First-principles data

BaAgSn(100) surface in P4/nmm, 4.9 Å slab / BEEF-vdW / computed electronic band gap: 0.00 eV
WPt5Zn4 in P4/mmm, (101) surface, 11.0 Å film / HSE03 / computed electronic band gap: 0.00 eV
La₄AlSbSe₂ in P2/m / PBEsol / computed electronic band gap: 0.00 eV
ZnIn₂S₄ in R3m, 2D sheet, 2-layer / r²SCAN+D4 / computed electronic band gap: 0.00 eV; vs experiment: ZnIn2S4 (hexagonal layered, P63mc): band gap 2.88 eV (few layers, 20 layers, optical absorption)
Zr₂Ta₂MoC₅ in Imm2 / HISS / computed electronic band gap: 0.00 eV
AuCu2Zn in I-4m2, (100) surface, 7.5 Å film / HSE06 / computed electronic band gap: 0.00 eV
HfZr₂Cr₂N₅(100) surface in C2/m, 10.4 Å slab / PBEsol / computed electronic band gap: 0.00 eV
Ga₅AlN₃As₃(101̄0) surface in P31m, 10.7 Å slab / HSE06 / computed electronic band gap: 0.62 eV
Zn₃In(110) surface in Cmcm, 9.7 Å slab / r2SCAN / computed electronic band gap: 0.00 eV
BaZrPd₂Sb₂(112̄0) surface in P3̄m1, 4.6 Å slab / HSE06 / computed electronic band gap: 0.85 eV
Pt₂AuZn₆(001) surface in C2/m, 15.7 Å slab / HSE12s / computed electronic band gap: 0.00 eV
Ti₃Ni₂Si₄(001) surface in C2/m, 13.6 Å slab / HSE06 / computed electronic band gap: 0.00 eV